Within HSE06+D3, trigonal TiW₂O₈ (P3̄m1) is found to have a V/N of 15 Å3/atom.

trigonal Ca₂MnS₃ (P3̄m1) was studied in DFT (r2SCAN) (remark: not the ground state), where its ΔEf equals -2.0 eV atom⁻¹.

trigonal Co₆PtGe₄ (P3m1) ((0001) in-plane biaxial strain of +3%) was studied in DFT (LDA), where its magnetic moment per atom equals 0.3 μB/atom.

Within BEEF-vdW, La6SbPO6 (Cm) (remark: doubtful: it includes the strain energy of another functional's geometry) is found to have a ΔEf of -2.9 eV atom⁻¹.

Within DFT (PBEsol), orthorhombic SrV₁₀O₁₅ (Cmce) (uniaxial strain ε = +3% along [010]) is found to have a V/N of 10 Å3/atom. In experiments on unstrained SrV10O15 (Cmce), the volume is 10.29 Å³/atom (diffraction).

orthorhombic MoP₂ (Cmc2₁) (uniaxial strain ε = +1.5% along [100]) was studied in PET-OMAD-S (machine-learned potential), where its V/N equals 14 Å3/atom.

rhombohedral FeNiF₆ (R3̄) (at 4 gigapascals) was studied in hybrid DFT (HSE06), where its magnetic moment per atom equals 0.8 μB/atom.

Within vdW-DF3-opt1, orthorhombic Pd₅Ge (Cmme) is found to have a DOS near EF (about ±0.4 eV) of 0.813 states/eV per atom.